DFT (PBEsol) predicts that cubic Ga1 Ti3 (Pm-3n) has a volume of 15.7 Å³/atom. As measured, Ga1 Ti3 (P63/mmc) has a volume of 16.54 Å³/atom (diffraction).
PBEsol+U gives tetragonal Eu1 Ir2 Ti2 (I4/mmm) (on the lattice of CaTi2Ir2) a calculated band gap of 0.00 eV.
rVV10 gives rhombohedral Cr1 Ge1 Te3 (R-3) (remark: without LO-TO splitting) a top optical phonon of 266 cm-1. As measured, it has a highest zone-centre phonon of 297.7 cm⁻¹ (single crystal, high-resolution Raman).
BEEF-vdW gives cubic Cu1 In1 Pt2 (Fm-3m) a lowest optical phonon at the zone centre (negative if imaginary) of 85.25 cm⁻¹.
DFT (PBEsol) gives tetragonal Ag2 Ba2 Cl2 Se1 Te1 (P4mm) a bulk modulus of 40 GPa.
HSE12s gives YV2Al4 (I4/mmm) (on the lattice of YNb2Al4) a calculated band gap of 0.00 eV.
MACE-MPA-0 (machine-learned potential) gives monoclinic Al2 B1 N1 P2 (Cm) an elastic Debye temperature of 588.8 K.
PET-OMat-S (machine-learned potential) predicts that tetragonal Ag1 Cu1 Sn1 (P4/nmm) has an elastic constant C44 of 3.87 GPa, a Poisson's ratio (Hill average) of 0.418, a longitudinal speed of sound in a polycrystal of 3.235 km/s, a transverse speed of sound in a polycrystal of 1.216 km/s and an elastic Debye temperature of 150.7 K.
optB88-vdW predicts that SrReF6 (R-3) (remark: doubtful: it includes the strain energy of another functional's geometry) has an energy of formation of -2.88 eV/atom.
DFT (PBEsol) predicts that orthorhombic Ga1 Li1 S1 Se1 (I212121) (remark: without LO-TO splitting) has a top optical phonon of 372 cm-1.
optB86b-vdW predicts that MnCo3Ga4 (P4/mmm) has an energy of formation of -0.26 eV/atom.
PET-OMAD-S (machine-learned potential) gives tetragonal ordered W0.5Mo0.5Pt (P4/mmm) an elastic constant C44 of 182.3 GPa, a Poisson's ratio (Hill average) of 0.278, a longitudinal speed of sound in a polycrystal of 5.181 km/s, a transverse speed of sound in a polycrystal of 2.874 km/s and an elastic Debye temperature of 386.8 K.
HISS gives tetragonal Cd2 Hg1 Mg1 Te4 (P-42m) (at 2 GPa) a calculated band gap of 1.93 eV.
optB88-vdW predicts that rhombohedral strontium carbonate (SrCO3) (R3m) has a hole mass (harmonic mean over directions) of 1.971 m_e.
HSE06+BSE gives orthorhombic scandium niobate (ScNbO4) (Cmc21) (+1.6% biaxial strain in the (001) plane) a binding energy of the lowest direct exciton of 0.551 eV and a refractive index at 589 nm with excitons of 2.289.
r2SCAN meta-GGA predicts that tetragonal sodium indate (NaInO2) (I-42d) has a lowest optical phonon at the zone centre (negative if imaginary) of 153.5 cm⁻¹, a mean electronic relative permittivity of 3.444 and a long-wavelength refractive index (mean over directions) of 1.856.
GW (G₀W₀@r2SCAN) predicts that MgHgSe2 (P21/m) has a calculated smallest direct gap of 1.539 eV.
r2SCAN+D3(BJ) gives monoclinic Ga1 In1 N4 Sc1 Y1 (Pm) a mean electron mass of 0.26 m_e.
DFT (PBEsol) gives monoclinic Ca1 Ga1 H5 (P21) a lowest optical phonon at the zone centre (negative if imaginary) of 28.08 cm⁻¹, a mean electronic relative permittivity of 5.282 and a long-wavelength refractive index (mean over directions) of 2.298.
PET-OMat-S (machine-learned potential) gives Cu2GeSTe2 (Imm2) (+3% uniaxial strain along [001], other dimensions held) an energy relative to the unstrained cell of 4.438 meV/atom and a uniaxial stress, positive in tension of 1.914 GPa.
MACE-MPA-0 (machine-learned potential) predicts that monoclinic Cd1 I4 Li1 Na1 (P2/m) has a transverse speed of sound in a polycrystal of 1.250 km/s and an elastic Debye temperature of 126.5 K.
DFT (PBEsol) gives tetragonal Ba1 S1 Se2 (P-421m) (-2% uniaxial strain along [100]) (remark: without LO-TO splitting) a top optical phonon of 355 cm-1.
DFT (PBEsol) predicts that rhombohedral In1 K1 O2 (R-3m) has a lowest optical phonon at the zone centre (negative if imaginary) of 112.8 cm⁻¹, a mean electronic relative permittivity of 3.969, a long-wavelength refractive index (mean over directions) of 1.992 and a birefringence (extraordinary less ordinary index) of -0.192.
HSE06 hybrid DFT predicts that Sn2GeC5 (P3m1) has a calculated band gap of 0.00 eV.